DFT results

compound & space group & functional & G-modulus [GPa] & elastic modulus [GPa] & Poisson ratio & crystallographic density Dx [g/cm3] & modulus of hydrostatic compression [GPa] & universal anisotropy index A^U & measured \\
\hline
η-Zr4Cu2O & - & r2SCAN & 64.3 & 168 & 0.31 & 7.31 & 144 & 0.00 & - \\
Sc2Mn3Ni & P63/mmc & r2SCAN & 59.4 & 143 & 0.20 & 5.47 & 79.3 & 0.07 & - \\
BiSc2WO8 & Cmmm & r2SCAN & 81.9 & 213 & 0.30 & 6.75 & 173 & 1.5 & - \\
monoclinic Y6Si2TeS3 & C2/m & r2SCAN & 50.4 & 124 & 0.23 & 4.69 & 76.6 & 0.52 & - \\
monoclinic CaAu2(SO4)4 & C2/m & r2SCAN & 18.4 & 45.6 & 0.24 & 4.12 & 23.3 & 2.4 & - \\
trigonal V4Ge2CN & P-3m1 & r2SCAN & 96.1 & 238 & 0.24 & 6.59 & 151 & 0.39 & - \\
defect chalcopyrite HgGa2S4 & I-4 & r2SCAN & 23.2 & 59.1 & 0.27 & 4.85 & 43.4 & 1.0 & density = 5 g/cm³ (defect chalcopyrite), bulk modulus = 48.1 GPa (defect chalcopyrite, powder, high-pressure experiment) \\
monoclinic Sr2Pd2Sn & C2/c & r2SCAN & 22.3 & 59.0 & 0.32 & 6.59 & 55.7 & 0.26 & - \\
rhombohedral SrNiIrZn & R3m & r2SCAN & 32.1 & 85.3 & 0.33 & 8.29 & 77.0 & 4.1 & - \\
Cs2NaCuF6 & Fm-3m & r2SCAN & 20.8 & 53.8 & 0.29 & 4.78 & 43.3 & 0.54 & - \\
ZrCoZn4 & Pmma & r2SCAN & 48.3 & 127 & 0.32 & 7.66 & 116 & 1.9 & - \\
orthorhombic Ba2Bi2O7 & Imma & r2SCAN & 56.7 & 146 & 0.28 & 7.39 & 112 & 0.26 & - \\